DFT results

We ran HSE06+BSE on Kr (P63/mmc) (at 3 GPa) and found that its binding energy of the lowest direct exciton is 1.058 eV, its energy of the lowest bright exciton is 7.880 eV and its refractive index at 589 nm with excitons is 1.651. Experiment gives Kr (solid, Fm-3m) at ambient pressure an exciton binding energy of 1.5 eV (Frenkel exciton, gap minus lowest exciton energy) and a refractive index of 1.346 (at 546.1 nm, solid at the triple point).
We ran PBEsol on HSE06 bands+SOC on YScAl2N4 (R3m) (-0.8% biaxial strain in the (10-10) plane) and found that its electron mobility at 300 K (mean over directions) is 357.5 cm²/(V s), its electron mobility at 300 K (in the strained plane, on average) is 355.4 cm²/(V s), its electron mobility at 300 K (normal to the strained plane) is 361.8 cm²/(V s), its hole mobility at 300 K (mean over directions) is 312.9 cm²/(V s), its hole mobility at 300 K (in the strained plane, on average) is 369.7 cm²/(V s) and its hole mobility at 300 K (normal to the strained plane) is 199.1 cm²/(V s).
We ran rVV10 on beta-GaS (+3.6% [1-100]/[0001] shear strain) and found that its energy relative to the unstrained cell is 0.920 meV/atom and its shear stress is 0.352 GPa.
We ran AM05 on BaPb<sub>2</sub>F<sub>6</sub> (barium lead fluoride) (No. 71) and found that its volume is 18 Å³/atom.
When ScInS<sub>2</sub> (scandium indium sulfide) (No. 166) is calculated with GGA-PBEsol, the lowest optical phonon at the zone centre (negative if imaginary) is 51.47 cm⁻¹.
We ran r²SCAN on Al<sub>3</sub>As<sub>3</sub>Ga<sub>2</sub>Sb<sub>2</sub> (No. 44) and found that its lowest optical phonon at the zone centre (negative if imaginary) is 55.07 cm⁻¹.
When ordered Hg<sub>0.75</sub>Zn<sub>0.25</sub>Te (No. 38) (at 1 GPa) is calculated with r²SCAN, the lattice constant a is 4.523 Å, the lattice constant b is 9.081 Å, the lattice constant c is 12.83 Å, the density is 7.418 g/cm³, the mean distance to the nearest neighbour is 2.733 Å and the shortest distance from Hg to its first shell of neighbours is 2.796 Å.
We ran r2SCAN+rVV10 on HfS<sub>2</sub>SnTe<sub>2</sub> (No. 156) and found that its lattice constant a is 3.835 Å, its lattice constant c is 12.93 Å, its density is 6.215 g/cm³ and its mean distance to the nearest neighbour is 2.691 Å.
When ScAlPAs (R3m) (+0.5% biaxial strain in the (11-20) plane) is calculated with r²SCAN, the energy relative to the unstrained cell is 0.461 meV/atom and the mean in-plane stress, positive in tension is 0.604 GPa.
We ran AM05 on Br<sub>2</sub>Cl<sub>4</sub>Cs<sub>2</sub>Hf (No. 12) (+3% isotropic strain within the (100) plane) and found that its calculated smallest direct gap is 3.716 eV.
When Be<sub>2</sub>O<sub>3</sub>S<sub>3</sub>ScW (No. 1) is calculated with PET-OMAD-S (machine-learned potential), the bulk modulus is 118 GPa.
When HfZr<sub>4</sub>WN<sub>6</sub> (hafnium zirconium tungsten nitride) (No. 156) is calculated with PET-MAD-S 1.6 (machine-learned potential), the shear modulus (Hill average) is 156.9 GPa, the Young's modulus (Hill average) is 385.2 GPa, the elastic constant C11 is 453.8 GPa, the elastic constant C12 is 121.2 GPa, the elastic constant C13 is 120.8 GPa and the elastic constant C33 is 488.6 GPa.
When Al2 Ga1 In1 N4 (C2/m, monoclinic) is calculated with PBE0 (remark: without LO-TO splitting), the highest zone-center phonon is 719 cm-1.
When AlCdGaSe<sub>3</sub>Te (No. 1) (using the CdInAlSe<sub>3</sub>Te cell parameters) is calculated with GW (G₀W₀@r2SCAN), the calculated band gap is 2.7 eV.
When TaV<sub>2</sub> Laves phase (No. 227) (-3% axial strain in the [110] direction) is calculated with GGA-PBEsol, the volume is 15 Å³/atom. Experimentally, unstrained TaV2 (Fd-3m) has a volume of 15.29 Å³/atom (diffraction).
We ran GGA-PBEsol on TlLiCd<sub>3</sub>O<sub>4</sub> (thallium lithium cadmium oxide) (No. 8) and found that its electron effective mass is 0.54 m_e.
We ran HSE on ordered Si<sub>0.5</sub>Ge<sub>0.5</sub> (No. 69) and found that its volume is 23 Å³/atom.
We ran HSE on Zr3MoRu2Si3 (Amm2) and found that its density of states within about 0.2 eV of the Fermi level is 0.226 states/eV per atom.
When TaMo<sub>2</sub>N<sub>3</sub> (tantalum molybdenum nitride) (No. 155) is calculated with PET-OMat-S (machine-learned potential), the lowest optical phonon at the zone centre (negative if imaginary) is 214.8 cm⁻¹.
We ran r2SCAN+D3(BJ) on Hg2TeSe (Pmn21) and found that its highest zone-centre vibration of the computed cell is 175.7 cm⁻¹ and its energy of mixing from HgSe and HgTe in the Pnma structure is 11.39 meV/atom.
When D03 Fe<sub>3</sub>Si is calculated with r2SCAN+rVV10, the magnetic moment is 1.6 μB/atom. In the lab, it shows a saturation moment per atom of 1.21 μB (D0_3 (AlFe3 type), 6.5 K).
When SrSn<sub>2</sub>Te<sub>3</sub> (strontium tin telluride) (No. 164) is calculated with PET-OMAD-S (machine-learned potential), the elastic constant C44 is 39.94 GPa, the Poisson's ratio (Hill average) is 0.260, the longitudinal speed of sound in a polycrystal is 3.402 km/s, the transverse speed of sound in a polycrystal is 1.937 km/s and the elastic Debye temperature is 199.5 K.
We ran r²SCAN on As<sub>4</sub>Ge<sub>2</sub>K<sub>3</sub>Rb (No. 8) (-2% axial strain in the [100] direction) (remark: doubtful) and found that its static dielectric constant is 11.
We ran DD-RSH-CAM on In<sub>4</sub>SnO<sub>8</sub> (indium tin oxide) (No. 12) (-1.6% axial strain in the [001] direction) and found that its calculated smallest direct gap is 4.141 eV.
When O<sub>4</sub>SbY (No. 14) is calculated with mTASK, the hole mass (harmonic mean over directions) is 2.574 m_e.
When intermetallic Ta<sub>2</sub>Li (No. 11) (at 5 GPa) is calculated with GGA-PBEsol, the volume is 16 Å³/atom.
When As<sub>3</sub>Ga<sub>6</sub>P<sub>2</sub>Sb (No. 115) (+3% isotropic strain within the (001) plane) is calculated with GGA-PBEsol, the volume is 23 Å³/atom.
We ran GGA-PBEsol on MgScCuTe<sub>3</sub> (magnesium scandium copper telluride) (No. 11) and found that its lowest optical phonon at the zone centre (negative if imaginary) is 27.01 cm⁻¹.
We ran rSCAN on ScNiRhSi<sub>2</sub> (scandium nickel rhodium silicide) (No. 119) and found that its formation energy is -0.9 eV/atom.
When Ba<sub>2</sub>SnO<sub>4</sub> (barium tin oxide) (No. 55) is calculated with vdW-DF3-opt2, the volume is 17 Å³/atom. In the lab, Ba2SnO4 (I4/mmm) shows a volume of 16.17 Å³/atom (diffraction).
When Cs<sub>2</sub>AuBr (cesium gold bromide) (No. 160) is calculated with GGA-PBEsol, the lowest optical phonon at the zone centre (negative if imaginary) is 41.93 cm⁻¹.
When ordered Mg<sub>0.75</sub>Cd<sub>0.25</sub>Te (No. 215) is calculated with BLYP, the calculated band gap is 1.6 eV. When Mg0.75Cd0.25Te (alloy, F-43m) is measured, the band gap is 2.8 eV (film).